crystal & space group & case & measured & theory & result \\
\hline
Ga19P7Se13 & Cm & - & - & DFT (r2SCAN) & ε$_∞$ (r2SCAN) 7.78 \\
rhombohedral BaCoS$_2$O$_8$ & R$\bar{3}$ & - & - & r2SCAN+U & cell volume per atom 13.0 Å^3/atom \\
cubic VIrK$_2$O$_6$ & Fm$\bar{3}$m & - & - & DFT (r2SCAN) & formation energy from the elements -1.75 eV atom⁻¹ \\
cubic Ni$_4$TiHf$_3$Ge$_4$ & P$\bar{4}$3m & elements: Hf and Ti & - & DFT (r2SCAN) & minimum Hf/Ti site-exchange energy -0.04 eV \\
W7Te6S8 & P-6 & - & - & HSE06+D3 & cell volume per atom 20.7 Å^3/atom \\
Li6GeSbSe2 & I4/mmm & - & - & DFT (r2SCAN) & hyperbolic bandwidth 2.01 eV; metric chroma (C*) 20; color coordinate L* 77; a* (CIE 1976 L*a*b*) -1; b* value 20; minimum principal-axis plasma energy ħω_p,min 0.93 eV \\
tetragonal AlMg$_2$AgS$_4$ & I$\bar{4}$2m & - & - & DFT (r2SCAN) & formation energy from the elements -1.29 eV atom⁻¹ \\
trigonal Al$_2$ZnMgSb$_2$Te$_2$ & P3m1 & - & - & DFT (r2SCAN) & theoretical density 4.61 g/cc; energy above the convex hull of competing phases 176 meV atom⁻¹; E$_{coh}$ 2.87 eV atom⁻¹; DOS(E$_F$) 0.17 per eV per atom \\
rhombohedral YSbCl$_6$ & R$\bar{3}$ & - & - & r2SCAN+rVV10 & formation energy from the elements -1.83 eV atom⁻¹ \\
orthorhombic Al$_2$Li$_2$GeP$_4$ & I222 & - & - & DFT (r2SCAN) & theoretical density 2.57 g/cc; E$_{coh}$ 3.63 eV atom⁻¹ \\
orthorhombic FeKS$_2$ & Pbca & - & FeKS2 (C2/c): volume = 24.80 Å³/atom (diffraction) & DFT (r2SCAN) & cell volume per atom 24.7 Å^3/atom \\
InSbO4 & Cmmm & - & - & hybrid DFT (HSE06) & calculated energy band gap 2.56 eV \\